DFT results

Crystal, Space group, System, experimental value, Theory, Remark, Result
CoRu2, P-3m1, "double counting: fixed, bands: pbesol, kelvin: 600", -, PBEsol+DMFT at 600 K with a fixed double counting, -, "magnetic-ion character at the poorer band edge in DMFT, set to 0 if gapless or if a wide band determines the gap 0.00 %"
KMoAsS, R3m, -, -, r2SCAN+rVV10, -, bulk modulus K 77 GPa
SnS3, "P21/m, monoclinic", -, -, HSE06 hybrid DFT, -, calculated Eg (direct) 1.03 eV
Zn2GaO3(NO3), "P-3, trigonal", -, -, r2SCAN+rVV10, -, calculated Eg (direct) 2.75 eV
In3Ge2, "P-3, trigonal", -, -, r2SCAN meta-GGA, -, enthalpy of formation 0.0 eV per atom
NbGe3, "P-1, triclinic", -, -, r2SCAN meta-GGA, -, atomic volume 18 Å³/atom
Cd3Cr9S16, Cmc21, -, -, r2SCAN meta-GGA, -, maximum local magnetic moment 2.96 μ_B; magnetic polarization J 0.00 T; FM stabilisation energy against the most favourable competing order -33.9 meV per magnetic atom
PrCoH, "I41/amd, tetragonal", no spin, -, r2SCAN meta-GGA, -, theoretical density 6.63 g/cm^3; DOS(EF) 0.487 per eV per atom
CdTiN2, "I41/amd, tetragonal", (100) face, -, r2SCAN meta-GGA, -, E_vac − E_VBM 3.9 eV
Cu2ZrGeO6, Ibca, -, -, r2SCAN meta-GGA, -, atomic volume 11 Å³/atom
WSeF2, "Pccn, orthorhombic", -, -, r2SCAN+U+rVV10, -, theoretical density 7.38 g/cm^3; E_hull (compound itself excluded from the hull) 68 meV atom⁻¹
sellaite (magnesium fluoride), -, -, -, "diffusion Monte Carlo on cohesion (with LDA's fixed nodes, against r2SCAN)", -, DMC correction to the cohesive energy -0.01 eV per atom
zirconium oxide, "P21/m, monoclinic", -, "ZrO2 (P21/c): volume = 11.73 Å³/atom (298 K, diffraction); ZrO2 (monoclinic, P21/c): formation enthalpy = -1100.6 kJ/mol (298 K)", "the learned potential PET-MAD, at its own relaxed structure and not DFT's", -, MLIP-relaxed volume 11.84 Å³/atom; MLFF-predicted E_form after MLFF relaxation -3.737 eV per atom; energy relative to competing phases from a machine-learning potential at its own optimized geometries 19 meV atom⁻¹
Ir4Ge3, P21/m, -, -, r2SCAN meta-GGA, -, enthalpy of formation -0.2 eV per atom
NiSi2S5, P-1, -, -, r2SCAN+rVV10, -, total magnetic moment per atom 0.0 μ_B/atom
Nb2SiO4, "Fd-3m, cubic", -, -, r2SCAN meta-GGA, -, bulk modulus K 232 GPa
BiHg3SeS3Br, "P63mc, hexagonal", -, -, r2SCAN+rVV10, -, bulk modulus K 32 GPa
Cu3As2, "P-421m, tetragonal", -, -, r2SCAN+rVV10, -, theoretical density 6.90 g/cm^3; cohesive energy of the solid 3.67 eV per atom; DOS(EF) 0.406 per eV per atom
PtTcO4, "I41md, tetragonal", (211) face, -, r2SCAN meta-GGA, -, surface energy σ 1.5 J m-2
Mn5AgGe4, "Pmm2, orthorhombic", -, -, r2SCAN meta-GGA, -, total magnetic moment per atom 0.0 μ_B/atom
L10 VRh, -, -, -, r2SCAN meta-GGA, -, modulus of rigidity 99 GPa; Young modulus 264 GPa
Cu2RuO3, "P-1, triclinic", -, -, r2SCAN meta-GGA, -, theoretical density 6.70 g/cm^3; E_hull (compound itself excluded from the hull) 43 meV atom⁻¹; cohesive energy of the solid 4.58 eV per atom; DOS(EF) 0.14 per eV per atom
Gd2Ni2O5, R32, -, -, r2SCAN+U, -, atomic volume 13 Å³/atom
LaMnF6, "P-1, triclinic", -, -, r2SCAN+U, -, atomic volume 14 Å³/atom
La2HfO5, "Pnma, orthorhombic", -, -, HSE06 hybrid DFT, -, calculated Eg (direct) 5.61 eV; calculated fundamental gap including spin–orbit effects 5.56 eV
CsV3TeSe2, "P21/m, monoclinic", -, -, r2SCAN+D4, -, modulus of rigidity 14 GPa; Young modulus 34 GPa
Co4Si7, "R-3m, rhombohedral", -, -, r2SCAN meta-GGA, -, theoretical density 5.40 g/cm^3; E_hull (compound itself excluded from the hull) 8 meV atom⁻¹; cohesive energy of the solid 5.10 eV per atom; DOS(EF) 0.21 per eV per atom
MgSiO3, Fddd, -, "MgSiO3 (enstatite, Pbca): density = 3.19 g/cm³ (initial density before shock)", SCAN, -, theoretical density 3.59 g/cm^3
Cs3Li2I5, "Pnma, orthorhombic", -, -, r2SCAN meta-GGA, -, atomic volume 45 Å³/atom
Cs2Ni3F8, "C2/m, monoclinic", -, -, r2SCAN+U, the magnetic order is undecided, maximum local magnetic moment 1.75 μ_B; magnetic polarization J 0.10 T; FM stabilisation energy against the most favourable competing order 0.0 meV per magnetic atom
Ta3Si2, "P4/mbm, tetragonal", -, -, r2SCAN meta-GGA, -, calculated Eg 0.0 eV
Bi5Fe3O12, "P1, triclinic", -, -, r2SCAN+rVV10, -, maximum local magnetic moment 3.67 μ_B; magnetic polarization J 0.00 T; FM stabilisation energy against the most favourable competing order -180.9 meV per magnetic atom